DFT results

- calcium molybdenum oxide Ca2MoO5 in C2, monoclinic, under 3 GPa pressure: hybrid DFT (HSE06) calculated smallest direct gap 4.638 eV
- monoclinic hafnium oxide in P21/c, monoclinic, uniaxial strain ε = +2% along [001]: hybrid DFT (HSE06) calculated smallest direct gap 5.788 eV [measured: unstrained HfO2 (monoclinic, P21/c): smallest direct gap = 5.61 eV (powder, 300 K, diffuse reflectance)]
- scandium aluminum nitride ScAl5N6 in P-4m2, tetragonal, +0.8% (110) biaxial strain: DD-RSH-CAM calculated smallest direct gap 4.702 eV
- Cd4PbS3Te2 in R3m, rhombohedral: TASK calculated smallest direct gap 1.459 eV
- KLiS in P4/nmm: PBE0@PBE calculated smallest direct gap 5.017 eV
- Fr2RbBiH2F4 in I4/mmm, tetragonal: DFT (r2SCAN) calculated smallest direct gap 2.829 eV
- CsRb2AsF6 in R3, rhombohedral, constrained to the CsRb2SbF6 lattice: CAM-B3LYP calculated smallest direct gap 9.333 eV
- potassium zirconate (K2ZrO3) in Cmmm, orthorhombic: DFT (r2SCAN) calculated smallest direct gap 3.013 eV